DFT results

HSE06 hybrid DFT predicts that beta-TaON (P21/c) has a formation energy of -2.03 eV per atom.
r²SCAN+rVV10 gives CdAs2O6 (P63/mcm) a calculated band gap of 3.11 eV.
r2SCAN meta-GGA gives TlSr11Te12O48 (P2) a volume of 15.4 Å³ per atom.
r²SCAN+rVV10 gives the (001) surface of BaSnSeS (P21/c) a surface energy of 0.48 J/m².
r2SCAN meta-GGA predicts that the (210) surface of YMgCu4 (F-43m) has a surface energy of 1.54 J/m².
r2SCAN meta-GGA predicts that the (100) surface plane of TiWFe4BeSi (I41md) (no spin) has a surface energy of 3.55 J/m².
r2SCAN meta-GGA gives the (20-25) surface plane of Ta6WFe6 (R-3m) a surface energy of 3.00 J/m².
r2SCAN meta-GGA predicts that the (0001) surface plane of BaBe2WN4 (P31c) has a surface energy of 0.50 J/m².
r2SCAN meta-GGA gives the (102) surface plane of Be2GaVN4 (I-42m) a surface energy of 2.06 J/m².
the study of a defect (r²SCAN, against HSE06's band edges) predicts that interstitial Cl in AlF3 (P4/nmm) has a defect's formation energy in mid-gap, under the growth that favours it of 4.35 eV and a mid-gap cost of interstitial Cl from its element of 3.15 eV.
r2SCAN meta-GGA gives Li2ZnS2 (P42/nmc) a formation energy of -1.21 eV per atom.
r2SCAN meta-GGA predicts that CaPtAl (Pnma) has a volume of 19.9 Å³ per atom. When CaPtAl (Pnma) is measured, the volume is 19.82 Å³/atom (293 K, diffraction).
r2SCAN meta-GGA gives ordered BeTe0.5Se0.5 (Pna21) a formation energy of -0.67 eV per atom.
r2SCAN meta-GGA predicts that Ba2OsO6 (C2/m) has a density of 6.63 g/cm³, an energy above competing phases of 41 meV/atom and a cohesive energy of 5.33 eV/atom.
GGA-PBEsol gives Nb3GaAl8 (Immm) a resistivity times mean free path of 70.1 10⁻¹⁶ Ω m², a resistivity times mean free path, along the best axis of 65.1 10⁻¹⁶ Ω m², a resistivity times mean free path, along the worst axis of 74.2 10⁻¹⁶ Ω m² and a spin polarisation of the current, negative for the minority spin of 0.00 %.
r2SCAN meta-GGA gives the (10-11) surface of Zr30In5CBi18 (P-31m) a surface energy of 1.14 J/m².
r2SCAN meta-GGA predicts that Ba9Sc2Si6O24 (R-3) has a magnetic moment of 0.00 μB per atom.
HSE06 hybrid DFT gives ZnMn3Sc8O16 (P-4m2) a volume of 12.2 Å³ per atom.
r²SCAN+rVV10 predicts that Hf2TaSe6 (P-31m) has a calculated band gap of 0.00 eV.
r2SCAN meta-GGA gives the (100) surface plane of Cd2Cr3IrS8 (P4332) (remark: may be polar) a surface energy of 0.93 J/m².
HSE06 hybrid DFT gives pyrite-type ZnS2 a calculated band gap of 2.50 eV. When ZnS2 (Pa-3) is measured, the band gap is 2.7 eV.
r2SCAN meta-GGA predicts that Al4Ge3O12 (P2/m) has a shear modulus of 116 GPa and a Young's modulus of 292 GPa.
r2SCAN meta-GGA gives Ni2SnTe3 (P21) a volume of 21.4 Å³ per atom.
r2SCAN meta-GGA gives Li2ZnSnSe2S2 (P21) a formation energy of -0.99 eV per atom.